Simulation summary

Formula; Symmetry; Case; experiment; Functional; Remark; Result
(110) zinc-blende GaP surface; -; 7.7 Å film; electron affinity 3.74 eV ((110) face, photoemission ionisation energy less the band gap); HSE06@PBE; -; electron affinity 3.93 eV
GeBi₂S₂Te₂; R3m; 2D sheet, 1 layer; -; rev-vdW-DF2; doubtful; ionization potential 5.51 eV
4H-SiC; -; neutral C on the Si site (site 2 of 2), 32-atom cell, C-rich; -; LAK; doubtful: it includes the strain energy of another functional's geometry; defect formation energy 3.61 eV
Al₃N₂P; P3m1; neutral Al vacancy (site 6 of 6), 36-atom cell, from the pure elements; -; DFT-r2SCAN; -; defect formation energy 0.80 eV